DFT results

a (11-20)-oriented ZnGeCSe surface (space group R3m, #160) (5.3 Å thin film) was studied in GGA-PBE, where its ionization energy equals 4.65 eV. a (10-10)-oriented CrMoN2 surface (space group P6_3/mmc, #194) (7.2 Å thin film) was studied in GGA-PBE (remark: doubtful), where its work function Φ equals 4.71 eV. Within MACE-MPA-0 (machine-learned potential), a (100)-oriented La2Ni2In surface (space group P4/mbm, #127) (3.8 Å thin film) is found to have a surface energy σ of 0.85 J/m². Within HSE06, an indium substitutional on tin in ZrSnS4 (space group P3m1, #156) (1/4 substitution) is found to have a computed widest gap in the density of states around EF of 1.548 eV, a computed occupied-unoccupied gap of 0.000 eV, a net spin magnetic moment per cell of 0.976 μB and a maximum local spin moment of 0.102 μB. MnCoFe5Ni (space group P4/mmm, #123) was studied in r²SCAN, where its density of states within about 0.4 eV of the Fermi energy equals 0.604 states/eV per atom, its spin polarization near EF equals -46.40 % and its maximum local spin moment equals 2.996 μB. Within HSEsol, a (001)-oriented FeSi-type OsSi surface (4.7 Å thin film) is found to have a work function Φ of 5.35 eV. Within GGA-PBEsol, a (110)-oriented film of BPC2 (film thickness ca. 11 Å, Miller indices {112} referred to the underlying tetragonal lattice) is found to have a CBM depth below vacuum of 4.67 eV. a (110)-oriented rock salt AgCl surface (15.4 Å thin film) was studied in HSE06@PBE, where its computed minimum vertical band gap equals 2.438 eV. Experimentally, bulk AgCl (Fm-3m) has a smallest direct gap of 5.15 eV (single crystal, direct transition at zone centre). A neutral H interstitial in willemite-II Si3N4 (space group I-43d) (28-atom cell, Si-rich) was studied in rSCAN (remark: doubtful: it includes the strain energy of another functional's geometry), where its formation energy E_f equals 3.56 eV. A neutral Al vacancy (site 2 of 2) in Al2B3N5 (space group Cm) (30-atom cell) was studied in GGA-PBEsol, where its average nearest-neighbor outward relaxation at the defect site equals 0.041 Å and its max. displacement of host atoms equals 0.187 Å. The (010) surface of LiSbSe2 (space group Cm) (5.6 Å film) was studied in GGA-PBE, where its CBM depth below vacuum equals 4.57 eV. Within GGA-PBEsol, VGe2Sb (space group R3m, #160) is found to have a density of states within about 0.2 eV of the Fermi energy of 0.751 states/eV per atom and a Fermi velocity averaged over the Fermi surface of 2.529 10⁵ m/s. Within r²SCAN, Ti4GaAl3 (space group Pmmm) is found to have a computed band gap of 0.00 eV. Within revPBE, BaSrHfTiO6 (space group Pmm2) (remark: doubtful: it includes the strain energy of another functional's geometry) is found to have a mixing energy relative to BaSrTi2O6 and BaSrHf2O6 in the Cm structure of 2.479 meV/atom. Within LDA, MgZnO2 (space group R-3m, #166) is found to have an a of 2.974 Å, a cell length c of 14.45 Å, a density ρ of 5.480 g cm⁻³, a nearest-neighbor distance averaged over all atoms of 2.087 Å and a minimum interatomic distance of 2.078 Å. a (110)-oriented β-NiAl surface (8.2 Å thin film) was studied in optB88-vdW, where its work function Φ equals 4.99 eV. Experimentally, it has a work function of 4.81 eV (CsCl structure (B2), (110) face, photoemission low-energy cutoff). A free-standing 2D crystal of TiFeCl6 (space group R3, #146) (layer number N = 1) was studied in LDA, where its cleavage energy equals 0.26 J/m². a (101)-oriented YTi2Ga4 surface (space group I4/mmm, #139) (4.2 Å thin film) was studied in LDA, where its work function Φ equals 4.60 eV. Within PET-OMAD-S+D3(BJ) (machine-learned potential), a (11-20)-oriented InGa4Sb5 surface (space group R3m, #160) (4.4 Å thin film) is found to have a surface energy σ of 0.66 J/m². Within LDA, Se substituting for P (site 5 of 5) in TaWMo3P5 (space group P3m1) (6.67% Se) is found to have an a of 3.221 Å, a cell length c of 16.02 Å, a mean dopant–neighbour distance over the 6 closest atoms of 2.529 Å and a change in cell volume per atom of 0.826 %. The (010) surface of C54 TiGe2 (space group Fddd) (10.8 Å film) was studied in r²SCAN, where its work function Φ equals 4.65 eV. Within r²SCAN, LaB2O4Br (space group P-1, #2) is found to have a density ρ of 4.476 g cm⁻³, a nearest-neighbor distance averaged over all atoms of 1.686 Å, an a of 4.247 Å, a lattice constant b of 6.659 Å, a cell length c of 8.483 Å and a mean nearest-neighbour distance of Br of 2.966 Å. A silicon substitutional on gallium in GaAl3As4 (space group P1, #1) (1/4 substitution) was studied in GGA-PBEsol, where its a equals 4.005 Å, its lattice constant b equals 6.935 Å, its cell length c equals 6.954 Å, its mean dopant–neighbour distance over the 4 closest atoms equals 2.401 Å and its change in cell volume per atom equals -0.541 %. Within MACE-MPA-0 (machine-learned potential), Ni2GeSi (space group P2_1, #4) is found to have a lowest Γ-point phonon frequency excluding acoustic modes (imaginary reported as negative) of 112.9 cm-1. Within GGA-PBEsol, a (001)-oriented GeSiO4 surface (space group P2_1, #4) (7.0 Å thin film) is found to have a surface energy σ of 1.57 J/m². Rb2TeBr5Cl (space group I4mm, #107) was studied in LDA, where its largest normal-mode wavenumber at the simulation cell's Brillouin-zone center equals 251.3 cm-1. a (010)-oriented Si3CSn2 surface (space group Imm2, #44) (17.7 Å thin film) was studied in vdW-DF-cx, where its work function Φ equals 4.38 eV. Within GGA-PBE, a neutral iodine vacancy in Ca3PI3 (space group Pm-3m, #221) (28 atoms/cell) is found to have a net spin magnetic moment per cell of 1 μB and a maximum local spin moment of 0.020 μB. A free-standing 2D crystal of TiS3 was studied in rev-vdW-DF2, where its ionization energy equals 5.60 eV. A lead substitutional on antimony (next to 2 S, 1 Se and 3 Te) in Sb2SeSTe (space group P2/m, #10) (1/16 substitution) was studied in LDA (remark: doubtful: it includes the strain energy of another functional's geometry), where its substitutional energy equals -0.37 eV. Within GGA-PBE, ilmenite-type MgTiO3 is found to have a volume per atom of 10.5 Å³/atom. Experimentally, MgTiO3 (R-3) has a volume of 10.25 Å³/atom (diffraction). CdHfCl6 (space group R3) was studied in GGA-PBE, where its conduction-band effective mass equals 1.42 m_0.